First-principles data

DFT-r2SCAN predicts that BiLiRb2 (Cmcm) (remark: without LO-TO splitting) has a maximum zone-center phonon frequency (no LO-TO splitting) of 412 1/cm.
WC gives ZnSc2C (P63/mmc) an electronic density of states near the Fermi level (within about 0.2 eV) of 0.950 states/eV per atom.
SevenNet-l3i5 (machine-learned potential) predicts that ZnB2O4 (Cccm) has a mean atomic volume of 9 Å³/atom.
rMS-RPBEl gives ZrSc2Ba3O9 (P-3m1) ((11-20) biaxial strain, ε = +4.5%) an electronic density of states near the Fermi level (within about 0.4 eV) of 0.784 states/eV per atom.
SevenNet-0 (machine-learned potential) gives KNaCa2I2Br4 (Amm2) (remark: without LO-TO splitting) a maximum zone-center phonon frequency (no LO-TO splitting) of 188 1/cm.
TM predicts that rock-salt ZrN (Fm-3m) ((111) biaxial strain, ε = +3%) has an electronic density of states near the Fermi level (within about 0.2 eV) of 0.334 states/eV per atom, an average v_F of 9.832 10⁵ m/s, a Drude plasma energy ħω_p averaged over directions of 8.398 eV, a Drude ħω_p (ab-plane component) of 8.344 eV, a Drude ħω_p (c-axis component) of 8.504 eV and a product of resistivity and electron mean free path, averaged over directions of 7.069 10⁻¹⁶ Ω m². Measurements on ZrN (Fm-3m) find a plasma energy of 7.66 eV (film, 295 K, Drude-Lorentz fit to published optical spectra) and a plasma energy of 8.08 eV (film, Drude-Lorentz fit to a published dielectric function).
OFR2 predicts that GaHf2N (R3m) (at p = 5 GPa) has a mean atomic volume of 15 Å³/atom.
r2SCAN+rVV10 predicts that InSc3O (Pm-3m) has an enthalpy of formation of -1.7 eV per atom.
HISS gives HgCd6Se3Te4 (R3m) a mean atomic volume of 32 Å³/atom.
DFT-r2SCAN gives Zn3InAl (P63mc) an enthalpy of formation of 0.1 eV per atom.
DFT-r2SCAN predicts that Ga2NiPtCa (I-4m2) has an intrinsic resistivity at 300 K of 21 uOhm cm.
DFT-PBEsol gives La4C4S3O (Cm) a direction-averaged hole mass m_h (harmonic mean) of 2.238 m₀ and a maximum zone-centre phonon frequency ω_max of the modelled cell of 1853 1/cm.
MACE-MPA-0 (machine-learned potential) predicts that A15 Mo3Si has a mean atomic volume of 15 Å³/atom. In the lab, it shows a volume of 14.58 Å³/atom (diffraction).
PET-OMat-S+D3(BJ) (machine-learned potential) predicts that ZnCdGeS4 (I-4) has a mean atomic volume of 22 Å³/atom.
DFT-PBEsol predicts that ScTi3N4 (Cmmm) has a bulk modulus B of 278 GPa.
DFT-r2SCAN gives Na2GeMoN4 (I-4) a wavenumber of the lowest-lying optical phonon at the Brillouin zone centre (negative if imaginary) of 128.7 1/cm.